First-principles data

## Pd2Au3Cu2Si3 (P2/m), -0.8% uniaxial strain along [010]
GGA-PBEsol results
atomic volume: 15.2 A^3/atom

## Cd2S3Zn (No. 5), -1% biaxial strain parallel to (001)
PET-OMat-S+D3(BJ) (machine-learned potential) results
atomic volume: 22.9 A^3/atom

## H6NiSi (No. 123)
DFT-LDA results
atomic volume: 8.0 A^3/atom

## AuNi2 (No. 139), alternating spin-up and spin-down (100) planes
GGA-PBEsol results
atomic volume: 12.6 A^3/atom

## Ge2Ni2Pd3SiV (No. 6), -2.4% biaxial strain parallel to (001)
GGA-PBEsol results
atomic volume: 13.3 A^3/atom

## Ga4N3P (No. 215)
PET-MAD-S 1.6 (machine-learned potential) results
atomic volume: 13.4 A^3/atom

## O8SnTi3 (No. 12)
r2SCAN meta-GGA results
atomic volume: 10.9 A^3/atom

## NbW2TaSe8 (P3m1)
PBE+D3(BJ) results
atomic volume: 20.6 A^3/atom

## Co2GePd2Si (No. 187)
GGA-PBE results
remark: not the ground state; doubtful
atomic volume: 13.3 A^3/atom

## GaBBi2 (P-4m2), at 4 GPa
PET-OMat-S (machine-learned potential) results
atomic volume: 25.4 A^3/atom

## GaSeTeTl (No. 99), external pressure of 6 GPa
GGA-PBEsol results
atomic volume: 22.1 A^3/atom

## rock-salt ScN (Fm-3m)
DFT-LDA results
atomic volume: 10.9 A^3/atom
experimental value: volume = 10.94 Å³/atom (diffraction)

## Ge3Si5 (No. 8)
Tersoff (force field) results
atomic volume: 22.1 A^3/atom

## Pb4S4SeSn (No. 160)
GGA-PBE results
atomic volume: 27.2 A^3/atom

## Mo3N4Ti (No. 10), +0.8% biaxial strain parallel to (001)
r2SCAN meta-GGA results
atomic volume: 10.0 A^3/atom

## TiSn3S8 (Pm), +0.8% biaxial strain in the (001) plane
PBE+D3(BJ) results
atomic volume: 21.9 A^3/atom

## Cu3Sn (No. 59), -1.6% biaxial strain parallel to (001)
MACE-MPA-0 (machine-learned potential) results
atomic volume: 14.3 A^3/atom
experimental value: unstrained Cu3Sn (Pmmn): volume = 14.05 Å³/atom (diffraction)

## chalcopyrite copper gallium ditelluride, -0.8% biaxial strain parallel to (001)
PET-OMAD-S (machine-learned potential) results
atomic volume: 26.8 A^3/atom

## NbWMo2S8 (Imm2)
PBE+D3(BJ) results
atomic volume: 17.6 A^3/atom

## antifluorite disodium selenide
SevenNet-l3i5 (machine-learned potential) results
atomic volume: 26.7 A^3/atom
experimental value: volume = 26.31 Å³/atom (diffraction)

## IrPdNi2Si4 (Pm)
GGA-PBEsol results
atomic volume: 13.2 A^3/atom

## Li2NbO6Ta (No. 146), -1.5% biaxial strain parallel to (11-20)
PET-OMat-S (machine-learned potential) results
atomic volume: 10.7 A^3/atom

## WGeSi2O8 (C2/m), -0.5% uniaxial strain along [010]
GGA-PBE results
atomic volume: 9.6 A^3/atom

## C3NbSi2 (No. 156), -1.2% biaxial strain parallel to (11-20)
PET-OMat-S (machine-learned potential) results
atomic volume: 11.6 A^3/atom